{"formula": "Pb2O3", "sg": "P21/c", "case": "on the r2SCAN structure", "xc": "G₀W₀@r2SCAN, plus r2SCAN's shift by spin-orbit coupling", "calculated minimum direct band gap [eV]": 2.29}
{"formula": "cerussite (PbCO3)", "sg": "Pnma", "xc": "HSE06, corrected for spin-orbit coupling", "calculated minimum direct band gap [eV]": 4.60, "experiment": "band gap 4.4 eV"}
{"formula": "La10OSe14", "sg": "I41/acd, #142", "xc": "r2SCAN0", "a-axis length [Å]": 15.972, "lattice constant c [Å]": 21.119, "experiment": "a = 15.92, c = 21.065 Å (293 K, diffraction)"}
{"formula": "half-Heusler LuPtBi", "sg": "F-43m", "xc": "vdW-DF3-opt2", "a-axis length [Å]": 6.627, "experiment": "a = 6.586 Å (295 K, powder X-ray diffraction refinement)"}
{"formula": "α-Mg2SiO4", "xc": "PBE0", "elastic constant C33 [GPa]": 330, "elastic constant C44 [GPa]": 81.6, "elastic constant C66 [GPa]": 66.6}
{"formula": "chalcopyrite FeAgSe2", "xc": "PBE+D3", "formation energy [eV per atom]": -0.15}
{"formula": "LaCuOSe", "sg": "P4/nmm", "xc": "revTPSS", "formation energy [eV per atom]": -2.03}
{"formula": "zhangpeishanite (BaClF)", "xc": "PBE0", "a-axis length [Å]": 4.412, "lattice constant c [Å]": 7.266, "experiment": "a = 4.394 Å (PbFCl type)"}
{"formula": "NdB6", "sg": "Pm-3m, #221", "xc": "HSEsol", "formation energy [eV per atom]": -0.52, "experiment": "formation enthalpy -327 kJ/mol, or -0.484 eV per atom (at 298 K)"}
{"formula": "W2LuKO8", "sg": "C2/c, #15", "xc": "vdW-DF-cx", "calculated minimum direct band gap [eV]": 3.50}
{"formula": "PdGd", "sg": "Cmcm, #63", "xc": "optB88-vdW", "Gd spin moment [Bohr magnetons]": 6.96}
{"formula": "V4Ag11KO16", "sg": "Pbca, #61", "case": "at the r²SCAN equilibrium geometry", "xc": "r2SCAN0", "calculated band gap Eg [eV]": 3.06}
{"formula": "antifluorite Li2Te", "sg": "Fm-3m, #225", "xc": "revPBE", "formation energy [eV per atom]": -1.04, "experiment": "formation enthalpy -85 kcal/mol (298 K)"}
{"formula": "tetragonal U3Si", "xc": "DFT (r2SCAN)", "total magnetic moment per atom [μB/atom]": 0.43}
{"formula": "Ni2SiO4 spinel", "xc": "BLYP", "elastic constant C33 [GPa]": 294, "elastic constant C44 [GPa]": 86.1, "elastic constant C66 [GPa]": 86.1, "experiment": "C44 106 GPa (spinel, single crystal, 298 K)"}
{"formula": "hexagonal AlCe3", "xc": "MS2", "longitudinal sound velocity [km/s]": 3.21, "shear wave velocity [km/s]": 1.84, "Debye temperature θD [K]": 203}